First-principles data

pseudobrookite-type magnesium dititanate, under biaxial strain of -0.8% in the (010) plane by DFT-r2SCAN => lattice constant a 3.709 Å, lattice constant b 9.794 Å, lattice constant c 9.923 Å, density 3.686 g/cm³, mean distance to the nearest neighbour 1.889 Å, shortest distance from O to its first shell of neighbours 1.814 Å [observed: MgTi2O5 (Cmcm): a = 3.745, b = 9.728, c = 9.99 Å (diffraction, on the paper's own axes); unstrained MgTi2O5 (Cmcm): density 3.66 g/cm³]